Calculated properties

Formula; Symmetry; Case; Functional; Volume [Å³ per atom]; measured
Na2(OH)I; C2/m; -; GGA-PBE; 26.0; -
LaEu2Pd4As4; Pmmm; -; r²SCAN; 21.0; -
LiNi3C; Pm-3m; -; GGA-PBE; 10.6; -
Ag2SnBr6; R-3; -; vdW-DF3-opt2; 27.9; -
Rb2LiAlF6; R-3m; -; r²SCAN; 13.5; -
Rb3VSe4; Pnma; -; r²SCAN+rVV10; 33.1; -
lithium hydrosulfide (LiHS); Ama2; -; r²SCAN+rVV10; 15.4; volume = 15.90 Å³/atom (diffraction)
Lu2Rh17; R-3m; -; r²SCAN; 15.5; -
Na2CO2(C2O4); P-1; -; PBE0; 12.8; -
BaLaFe2O6; P4/mmm; -; r²SCAN+U; 12.2; -
RbLuS2; P6_3/mmc; -; r²SCAN+rVV10; 25.9; RbLuS2 (R-3m): volume = 26.25 Å³/atom (293 K, diffraction)
NaInBr2; Cmcm; -; r²SCAN+rVV10; 28.9; -
Mn2Ir3(CN)7; Cm; -; r²SCAN; 13.9; -
La3EuO4Se2; P3m1; -; r²SCAN; 20.3; -
Ti2MnCo3Sb3; Imm2; -; GGA-PBE; 17.0; -
(SCl2)(POCl3); P1; -; r²SCAN+D4; 27.0; -
LiBiTe2; R-3m; -; r²SCAN+rVV10; 29.4; -
Rb2V2HCl5; Amm2; -; r²SCAN+U+rVV10; 24.1; -
CrBN2; R-3m; -; r²SCAN; 9.8; -
Tm2TeS2; Immm; -; r²SCAN; 28.8; -
half-Heusler lithium zinc arsenide; -; -; r²SCAN; 17.2; -
BaAlBO4; P6_3; -; r²SCAN; 12.7; -
Sr2Co2O5; Pnma; -; r²SCAN+U; 13.3; Sr2Co2O5 (Ima2): volume = 13.36 Å³/atom (diffraction)
Ca5Rh9Si4; R-3m; -; r²SCAN; 16.8; -
RbHg3; R-3m; -; r²SCAN; 33.0; -
La2IrSi; I4_1md; -; r²SCAN; 25.3; -
quadruple perovskite CaCu3Fe4O12; Im-3; -; r²SCANh; 9.5; -
NaBH4S4; I-4; -; r²SCAN; 18.2; -
BaPd5Pb3; Cmcm; no spin; r²SCAN; 23.0; -
Zr2Mo3Al; P63/mmc; -; r²SCAN; 17.9; -
CaLu2Te4; R-3m; -; GGA-PBE; 34.8; -
tristrontium tungstate (Sr3WO6); Fm-3m; -; r²SCAN; 15.3; -